Calculated properties

compound  space group  system  method  remark  highest Γ-point phonon frequency [cm-1]  expt.
vacancy-ordered double perovskite Cs2TeCl6  -  -1% biaxial strain in the (001) plane  DFT-PBEsol  without LO-TO splitting  279  unstrained Cs2TeCl6 (Fm-3m): highest zone-centre phonon 289 cm⁻¹ (single crystal, Raman)
K2NaAlF6  Fm-3m  -  DFT-PBE  without LO-TO splitting  550  highest zone-centre phonon 590 cm⁻¹ (infrared band)
Al2InBAs4  P3m1  -  PET-OMat-S (machine-learned potential)  without LO-TO splitting  578  -
Al2Ga2N3P  Pmm2  -  PET-OMAD-S (machine-learned potential)  without LO-TO splitting  665  -